Crystal	Space group	expt.	Method	E_f [eV per atom]
La2O2(SO4)	C2/c	-	RPBE	-2.53
orthorhombic thorium sesquisulfide (Th₂S₃)	Pnma	formation enthalpy -2.272 eV/atom (298 K)	r²SCAN	-2.23
sinoite (disilicon dinitride oxide)	-	formation enthalpy -888 kJ/mol (powder, 298.15 K, Knudsen-cell mass spectrometry)	PBEsol	-1.73
alpha-anhydrous borax	-	formation enthalpy -786.4 kcal/mol (β, triclinic)	HSEsol	-2.51
monoclinic BiBa₆B₃S₁₂	P2₁/c	-	r²SCAN+D4	-1.66
rutile TiO2	P42/mnm	formation enthalpy -945 kJ/mol (rutile, 298.15 K)	vdW-DF2	-3.36
Th3Si2	P4/mbm	formation enthalpy -284.9 kJ/mol (tetragonal, 298 K)	r²SCAN-L	-0.66
cubic BiPdGd	F4̄3m	-	LDA	-0.99
orthorhombic MgTe₂O₅	Pbcn	-	RPBE	-1.33
orthorhombic CsPbBr3	Pnma	-	r²SCAN+rVV10, corrected for spin-orbit coupling	-1.42
rhombohedral CuSiO₃·H₂O	R3̄	formation enthalpy -324.8 kcal/mol for CuSiO3(H2O) (dioptase)	MS2	-1.57
Ni2TiAl	Fm-3m	-	rev-vdW-DF2	-0.64
rhombohedral cobalt(II) titanate (CoTiO₃)	R3̄	formation enthalpy -1208 kJ/mol, or -2.503 eV/atom (298 K, Kubaschewski's thermochemical tables)	rev-vdW-DF2	-2.24
ferruccite (sodium fluoroborate)	Cmcm	formation enthalpy -1774 kJ/mol (single crystal, 298 K)	r²SCAN-L	-3.00
mullite-type Mn₂BiO₅	-	-	revTPSS	-1.65
tetragonal PTO	P4mm	formation enthalpy -1198.7 kJ/mol (macedonite, 298.15 K)	r²SCANh	-2.55